Simulation summary

We ran r²SCAN on CaMoN₃ (space group C2/m) (at 600 K) and found that its third-order anharmonic force in classically sampled thermal configurations as a percent of the harmonic force is 21, its Γ_4ph as a percentage of Γ_total for heat-carrying phonons is 16 and its coherences' conductivity κC as a percentage of total lattice thermal conductivity is 14.
When TaMnNiPt (space group Pmmm) is calculated with r²SCAN, the ηQ(Ta) is 0.72.
We ran r²SCAN on VMnAl (space group I4mm) and found that its Neel temperature is 1820 K, its mean-field ordering temperature is 2900 K, its Curie–Weiss θ is -2490 K, its bandwidth of the spin-wave dispersion is 715 meV, its maximum magnon velocity v_max is 150 km s⁻¹ and its minimum spin-wave velocity is 73 km s⁻¹.
When Br₇GaRb₄ (space group C2) is calculated with r²SCAN+rVV10 shifted to the HSE06 gap, the lowest photon energy with direct absorption coefficient α_dir ≥ 10 μm⁻¹ is 4.26 eV.
When rhombohedral GeTe(112̄0) covered by cubic Laves phase ZrW₂(110) is calculated with r²SCAN+rVV10 with HSE06 band edges (remark: this method failed a lab check: a barrier's change between two metals on one substrate), the p-type Schottky barrier is 0.11 eV.
When ordered ZnSe₀.₂S₀.₈ (space group I4̄m2) is calculated with r²SCAN, the rms vibrational amplitude of zinc in the c direction at 298 K is 0.107 angstrom, the rms vibrational amplitude of zinc in a direction perpendicular to c at 298 K is 0.104 angstrom, the rms vibrational amplitude of selenium in the c direction at 298 K is 0.094 angstrom, the rms vibrational amplitude of selenium in a direction perpendicular to c at 298 K is 0.094 angstrom, the rms vibrational amplitude of sulfur in the c direction at 298 K is 0.094 angstrom and the rms vibrational amplitude of sulfur in a direction perpendicular to c at 298 K is 0.091 angstrom.
We ran r²SCAN + spin-orbit coupling on LaCo2Ga (space group Pmma) and found that its magnetic anisotropy constant K is 0.61 MJ/m³ and its magnetocrystalline energy is 0.14 meV per magnetic atom.
When B₂Fe₇La₃ (space group R3̄m) is calculated with r²SCAN + spin-orbit coupling, the magnetic anisotropy constant K is -0.92 MJ/m³ and the magnetocrystalline energy is -0.15 meV per magnetic atom.
When EuCd2As2 (space group P-3m1) is calculated with r²SCAN+U, the Curie–Weiss θ is 8.2 K.
We ran r²SCAN+rVV10 on Os-189 Mossbauer data on Cl₆Cs₂Os (space group I4/mmm) and found that its eQV_zz(Os) is 27.48 mm/s, its zz component of the Os electric-field-gradient tensor in its principal axis system is 38.6 ×10²¹ V/m² and its ηQ(Os) is 0.09.
We ran G₀W₀@r²SCAN, plus r²SCAN's shift by spin-orbit coupling on LaOBr (space group P4/nmm) (on the r2SCAN structure) and found that its calculated minimum vertical gap between the valence and conduction bands is 6.06 eV. In the lab, it shows an optical gap of 5.35 eV (powder, diffuse reflectance edge).
We ran HSEsol on O₇Ti₄ (space group P1̄) and found that its magnetization M is 0.09 Bohr magnetons per atom.